{"formula": "1T-titanium(IV) sulfide", "experiment": "band gap = 0.3 eV (CdI2 type, single crystal)", "xc": "r²SCAN50", "computed maximum gap around the Fermi energy [eV]": 2.924, "computed gap between the highest occupied and lowest unoccupied levels [eV]": 2.924}
{"formula": "Ca2ZnO3", "sg": "Cmc21", "xc": "DD-PBE0", "computed maximum gap around the Fermi energy [eV]": 5.181, "computed gap between the highest occupied and lowest unoccupied levels [eV]": 5.181}
{"formula": "trigonal HfSn4S3Se7", "sg": "P3m1", "case": "neutral S_Se center (site 3 of 7), 45-atom simulation cell", "xc": "PBE0", "computed maximum gap around the Fermi energy [eV]": 1.651, "computed gap between the highest occupied and lowest unoccupied levels [eV]": 1.651}
{"formula": "cubic CaLu2O4", "sg": "Fd-3m", "case": "neutral V_Lu center, 28-atom simulation cell", "xc": "r²SCAN", "computed maximum gap around the Fermi energy [eV]": 3.882, "computed gap between the highest occupied and lowest unoccupied levels [eV]": 0.000}
{"formula": "monoclinic InGaSe3", "sg": "P21/m", "case": "Mg_In center, site fraction 1/8", "xc": "HSE06+D3(BJ)", "remark": "doubtful: the k-mesh, or the interpolation on it, may be too coarse", "computed maximum gap around the Fermi energy [eV]": 1.565}
{"formula": "kyanite (Al2SiO5)", "sg": "P-1", "case": "Li substituting for Si (site 2 of 2), 1 in 8", "experiment": "undoped Al2SiO5 (kyanite, P-1): band gap = 9.4 eV (300 K, normal-incidence specular reflectance)", "xc": "DSH", "remark": "doubtful", "computed maximum gap around the Fermi energy [eV]": 4.668}
{"formula": "monoclinic In2B3N5", "sg": "Cm", "xc": "PBE0", "computed maximum gap around the Fermi energy [eV]": 2.034, "computed gap between the highest occupied and lowest unoccupied levels [eV]": 2.034}
{"formula": "Ba2ScSbO6", "sg": "Fm-3m", "case": "Bi substituting for Sb, 1 in 4", "experiment": "undoped Ba2ScSbO6 (Fm-3m): band gap = 4.2 eV (powder, diffuse reflectance)", "xc": "r²SCAN+rVV10", "computed maximum gap around the Fermi energy [eV]": 2.346, "computed gap between the highest occupied and lowest unoccupied levels [eV]": 2.346}
{"formula": "orthorhombic ordered BaSe0.25Te0.75", "sg": "Pmmm", "case": "As_Te center (site 2 of 2), site fraction 1/12", "xc": "TM", "computed maximum gap around the Fermi energy [eV]": 1.150, "computed gap between the highest occupied and lowest unoccupied levels [eV]": 0.111}
{"formula": "theta-aluminum oxide", "case": "Ni_Al center (4-fold site), site fraction 1/16", "experiment": "undoped Al2O3 (θ, C2/m): band gap = 7.4 eV", "xc": "HSE06", "computed maximum gap around the Fermi energy [eV]": 3.071, "computed gap between the highest occupied and lowest unoccupied levels [eV]": 3.071, "M_tot per cell [μB]": 3, "largest atomic spin magnetic moment [μB]": 2.067}
{"formula": "tetragonal MnZn3Te4", "sg": "P-42m", "xc": "r²SCAN", "computed maximum gap around the Fermi energy [eV]": 1.605, "computed gap between the highest occupied and lowest unoccupied levels [eV]": 1.605}
{"formula": "cubic zirconium vanadate", "sg": "Pa-3", "experiment": "optical gap = 2.05 eV (ceramic, 298 K, UV-vis absorption)", "xc": "N12-SX", "computed maximum gap around the Fermi energy [eV]": 4.098, "computed gap between the highest occupied and lowest unoccupied levels [eV]": 4.098}
{"formula": "wolframite-type scandium tantalate", "sg": "P2/c", "case": "Bi_Ta center, site fraction 1/4", "xc": "HSE06", "computed maximum gap around the Fermi energy [eV]": 3.985, "computed gap between the highest occupied and lowest unoccupied levels [eV]": 3.985}
{"formula": "monoclinic InGa7P5As3", "sg": "Pm", "case": "Sn_Ga center (site 2 of 7), site fraction 1/28", "xc": "r²SCAN+D3(BJ)", "computed maximum gap around the Fermi energy [eV]": 1.217, "computed gap between the highest occupied and lowest unoccupied levels [eV]": 0.000}
{"formula": "Sn3PtS6Te2", "sg": "Cm", "xc": "WC", "computed maximum gap around the Fermi energy [eV]": 0.203, "computed gap between the highest occupied and lowest unoccupied levels [eV]": 0.203}
{"formula": "tetragonal Ga4Al2P3As3", "sg": "P-4m2", "xc": "HSE06", "computed maximum gap around the Fermi energy [eV]": 1.937, "computed gap between the highest occupied and lowest unoccupied levels [eV]": 1.937}
{"formula": "Cu4Zn2Si2TeSe7", "sg": "P1", "case": "far pair", "xc": "r²SCANh", "computed maximum gap around the Fermi energy [eV]": 1.580, "computed gap between the highest occupied and lowest unoccupied levels [eV]": 1.580}
{"formula": "trigonal RbAgSiF6", "sg": "P312", "case": "neutral F_i center, 27-atom simulation cell", "xc": "HSE06", "computed maximum gap around the Fermi energy [eV]": 3.954, "computed gap between the highest occupied and lowest unoccupied levels [eV]": 1.733, "M_tot per cell [μB]": 1, "largest atomic spin magnetic moment [μB]": 0.320}
{"formula": "InAl7PAs7", "sg": "Cm", "case": "neutral In-on-Al antisite (site 2 of 5), 32-atom cell", "xc": "HSE06", "computed maximum gap around the Fermi energy [eV]": 1.865, "computed gap between the highest occupied and lowest unoccupied levels [eV]": 1.865}
{"formula": "Ga6N5P", "sg": "R3", "case": "neutral N vacancy (site 3 of 3), 24-atom cell", "xc": "HSE06", "computed maximum gap around the Fermi energy [eV]": 1.464, "computed gap between the highest occupied and lowest unoccupied levels [eV]": 0.514, "M_tot per cell [μB]": 1, "largest atomic spin magnetic moment [μB]": 0.120}
{"formula": "orthorhombic MgHg3Se2Te2", "sg": "Pmm2", "case": "neutral Te_Hg center (next to 4 Se), 32-atom simulation cell", "xc": "HISS", "computed maximum gap around the Fermi energy [eV]": 1.071, "computed gap between the highest occupied and lowest unoccupied levels [eV]": 1.071}
{"formula": "zinc metagermanate ilmenite", "xc": "HSE06", "computed maximum gap around the Fermi energy [eV]": 4.425, "computed gap between the highest occupied and lowest unoccupied levels [eV]": 4.425}
{"formula": "monoclinic CuTaO3", "sg": "C2/m", "case": "S_O center (next to 1 Cu and 2 Ta), 8.33% S substitution", "experiment": "undoped CuTaO3 (R-3c): band gap = 2.23 eV (powder, diffuse reflectance)", "xc": "SCAN+rVV10", "computed maximum gap around the Fermi energy [eV]": 1.609, "computed gap between the highest occupied and lowest unoccupied levels [eV]": 1.609}
{"formula": "thortveitite (scandium disilicate)", "sg": "C2/m", "case": "Mn_Si center, site fraction 1/6", "xc": "HSE06", "computed maximum gap around the Fermi energy [eV]": 2.933, "computed gap between the highest occupied and lowest unoccupied levels [eV]": 2.933, "M_tot per cell [μB]": 3, "largest atomic spin magnetic moment [μB]": 2.744}
{"formula": "Ag2MnSnS4", "sg": "I-4", "case": "Al substituting for Sn, 1 in 4", "experiment": "undoped Ag2MnSnS4 (monoclinic): band gap = 2.0 eV", "xc": "GGA-PBEsol", "computed maximum gap around the Fermi energy [eV]": 0.459, "computed gap between the highest occupied and lowest unoccupied levels [eV]": 0.000}
{"formula": "hexagonal ordered Sn1.5Si1.5N4", "sg": "P-6", "case": "Bi_Si center, site fraction 1/6", "xc": "DD-RSH-CAM", "remark": "doubtful", "computed maximum gap around the Fermi energy [eV]": 1.012, "M_tot per cell [μB]": 0.000, "largest atomic spin magnetic moment [μB]": 0.000}
{"formula": "triclinic silicon dioxide (SiO2)", "sg": "P1", "experiment": "SiO2 (amorphous, fused silica): band gap = 8.9 eV", "xc": "HSE06", "computed maximum gap around the Fermi energy [eV]": 7.569, "computed gap between the highest occupied and lowest unoccupied levels [eV]": 7.569}
{"formula": "orthorhombic Cd2HgZnTe4", "sg": "Amm2", "case": "Cu_Zn center, site fraction 1/4", "xc": "PBEsol+U", "computed maximum gap around the Fermi energy [eV]": 0.246, "computed gap between the highest occupied and lowest unoccupied levels [eV]": 0.000}
{"formula": "rhombohedral SrCaNF", "sg": "R3m", "case": "Br_F center, site fraction 1/13", "xc": "r²SCAN", "computed maximum gap around the Fermi energy [eV]": 2.156, "computed gap between the highest occupied and lowest unoccupied levels [eV]": 2.156}
{"formula": "β-gallium(III) oxide", "case": "Ni_Ga center (6-fold site), 12.5% Ni substitution", "experiment": "undoped Ga2O3 (β, C2/m): band gap = 4.8 eV (298 K)", "xc": "r²SCAN", "computed maximum gap around the Fermi energy [eV]": 0.783, "computed gap between the highest occupied and lowest unoccupied levels [eV]": 0.510}
{"formula": "rhombohedral cadmium metastannate", "case": "Ca_Cd center, site fraction 1/8", "experiment": "undoped CdSnO3 (ilmenite, R-3): band gap = 3.07 eV", "xc": "HSE06", "computed maximum gap around the Fermi energy [eV]": 3.028, "computed gap between the highest occupied and lowest unoccupied levels [eV]": 3.028}
{"formula": "WMoSSe3", "sg": "P-6m2", "xc": "HSE06+D3(BJ)", "computed maximum gap around the Fermi energy [eV]": 1.092, "computed gap between the highest occupied and lowest unoccupied levels [eV]": 1.092}